[DFT-PBEsol] SnGeSi6 (space group Pmm2), +4.5% shear strain between [010] and [001] (remark: doubtful: the gap is so narrow that the bands may be crossed or inverted): calculated band gap = 0.12 eV
[WC] Zr2TiPt3GeSi2 (space group Imm2), +2.25% shear strain between [010] and [001]: calculated band gap = 1.08 eV
[GW (G0W0 from HSE06)] ordered Mg0.5Zn0.5Se (space group P-4m2, No. 115), [100], [001] shear strain component = +2.25%: calculated band gap = 3.52 eV
[hybrid DFT (HSE06)] ordered CdS0.2Se0.2Te0.6 (space group R3m, No. 160), ε_[0001] = +1.6%, uniaxial: calculated band gap = 0.91 eV
[DD-r2SCANH] ZnSc2SSe3 (space group P1, No. 1): calculated band gap = 3.30 eV
[PBEsol+DMFT] Ni5SbTe2 (space group I4/mmm, No. 139), under an applied pressure of 8 GPa: calculated band gap = 0.00 eV
[DFT-PBEsol] Al3GaP2As2 (space group Amm2), +1.6% uniaxial strain along [100]: calculated band gap = 1.14 eV
[HISS] RhPdCu6 (space group P4/mmm): calculated band gap = 0.00 eV
[PBE0] ZnGeAs2 (space group I-42d, No. 122), fixed ZnGeP2 cell: calculated band gap = 2.14 eV [lab value: unstrained ZnGeAs2 (I-42d): band gap = 1.15 eV]
[hybrid DFT (HSE06)] YLaPdCu (space group F-43m, No. 216), fixed YScPdCu cell: calculated band gap = 0.00 eV
[PBE0] RbLiMgO2 (space group C2/m): calculated band gap = 5.68 eV
[AM05] Y3Sc2InN6 (space group C2/m, No. 12): calculated band gap = 0.59 eV
[BLYP] Ni2InAuSn2 (space group P-4m2, No. 115), fixed Cu2InAuSn2 cell: calculated band gap = 0.00 eV
[mBJ] ZnSiN2 (space group R-3m, No. 166), ε_[0001] = +1.6%, uniaxial: calculated band gap = 3.64 eV
[SCAN+rVV10] ordered Sn0.5Ge0.5 (space group Imm2, No. 44): calculated band gap = 0.00 eV
[HSEsol] ordered Ga0.8Al0.2P0.2As0.8 (space group R3m, No. 160), -0.75% isotropic strain within the (0001) plane: calculated band gap = 1.56 eV
[HISS] LiC2HO2 (space group P-1, No. 2), +3% [100] uniaxial strain, lateral dimensions fixed: calculated band gap = 5.31 eV
[hybrid DFT (HSE06)] K4InI3Br2 (space group C2/m, No. 12): calculated band gap = 3.38 eV
[OFR2] TiAgZnAl (space group F-43m, No. 216): calculated band gap = 0.00 eV
[mBJ] Cs2Sr2PBi (space group P4mm), -1.5% biaxial strain in the (100) plane: calculated band gap = 1.96 eV
[hybrid DFT (HSE06)] CsRbTlInO4 (space group P2/m): calculated band gap = 2.43 eV
[r2SCAN+rVV10+SOC] Cs2PbF2Cl2 (space group I4/mmm): calculated band gap = 2.86 eV
[hybrid DFT (HSE06)] In2AlN2P (space group P3m1, No. 156): calculated band gap = 0.00 eV
[AM05] CaFeO4 (space group I41/a, No. 88): calculated band gap = 0.45 eV